[revTPSS] tetragonal TaNb₂B₂ (P4/mbm, no. 127), biaxially strained by +1.5% in the (001) plane: density of states within about 0.2 eV of the Fermi level = 0.289 states/eV per atom
[PBE+U] rhombohedral Li₂Mn₃TaO₈ (R-3m, no. 166): volume = 11.4 Å³ per atom
[GGA-PBEsol] tetragonal Li₂MnF₆ (lithium hexafluoromanganate(IV)) (P4₂/mnm, no. 136), biaxially strained by -2.4% in the (001) plane: volume = 9.8 Å³ per atom [expt.: unstrained Li2MnF6 (P-3m1): volume 10.44 Å³/atom (diffraction)]
[MACE-MPA-0 (machine-learned potential)] spinel ZnIn2O4 (Fd-3m), +0.5% biaxial strain in the (001) plane: energy relative to the unstrained cell = 0.376 meV/atom, mean in-plane stress, positive in tension = 0.907 GPa
[GGA-PBEsol] orthorhombic LaAlO₃ (lanthanum aluminate) (Imma, no. 74), under 4 GPa: longest distance from Al to its first shell of neighbours = 1.886 Å, change in volume = -1.933 %
[GGA-PBE] WSSe, 2D sheet (remark: without LO-TO splitting): top optical phonon = 403 cm⁻¹
[HSEsol] rhombohedral ScB₄N₅ (R3m, no. 160): calculated band gap = 2.36 eV
[GGA-PBEsol] monoclinic In₇P₆As (Cm, no. 8): energy of formation = -0.21 eV per atom
[LAK] cubic AlV₂O₄: density of states within about 0.4 eV of the Fermi level = 0.440 states/eV per atom, spin polarisation near the Fermi level = 99.97 %, largest spin moment on one atom = 2.241 μB
[GGA-PBEsol] HfTe₂I₂, 2D sheet: energy of formation = -0.77 eV per atom
[LDA] orthorhombic Ta₂NiS₅ (tantalum nickel sulfide) (Cmcm, no. 63), biaxially strained by +1% in the (010) plane: energy relative to the unstrained cell = 2.290 meV/atom, mean in-plane stress, positive in tension = 1.987 GPa
[GFN1-xTB (tight binding)] orthorhombic Ga₄Al₂P₅As (Pmm2, no. 25), under uniaxial strain of -1% in the [010] direction: volume = 22.1 Å³ per atom
[AM05] LaScB2Te6 (R-3) (remark: doubtful: it includes the strain energy of another functional's geometry): energy of formation = -0.34 eV per atom
[r²SCAN] Mn2Co4TlGa (R-3m): density of states within about 0.2 eV of the Fermi level = 0.896 states/eV per atom, spin polarisation near the Fermi level = -44.51 %, largest spin moment on one atom = 3.247 μB
[revTPSS] monoclinic MgPbGe₂N₄ (Cm, no. 8), under 2 GPa (remark: doubtful): hole mass (harmonic mean over directions) = 0.691 m_e
[r²SCAN] tetragonal ZnCu₂ (I4/mmm, no. 139), biaxially strained by +2% in the (001) plane: lowest optical phonon at the zone centre (negative if imaginary) = 188.8 cm⁻¹
[GGA-PBEsol] Ta3Nb3CN5 (Cm), +1.6% biaxial strain in the (001) plane: volume = 10.7 Å³ per atom
[SevenNet-l3i5 (machine-learned potential)] orthorhombic VW (Cmmm, no. 65): volume = 14.9 Å³ per atom
[SevenNet-0 (machine-learned potential)] Sr2ZrPbO6 (P4mm): volume = 15.4 Å³ per atom
[r²SCAN] trigonal Hg₄Se₃Te (P3m1, no. 156), at the lattice parameters of Cd₄Se₃Te: mean distance to the nearest neighbour = 2.680 Å, mean distance from the Hg site to its 4 nearest neighbours = 2.704 Å
[r²SCAN] orthorhombic In₃PAs₂ (Pmm2, no. 25), biaxially strained by -1% in the (001) plane: volume = 27.3 Å³ per atom
[GGA-PBEsol] tetragonal Hg₂BrI (I4mm, no. 107), biaxially strained by +3% in the (110) plane: mean electron mass = 0.30 electron masses
[GGA-PBEsol] orthorhombic WRu (Imma, no. 74): energy of formation = 0.10 eV per atom
[PET-MAD-S 1.6 (machine-learned potential)] SnBi₂Te₄, 2D sheet: energy of formation = -0.28 eV per atom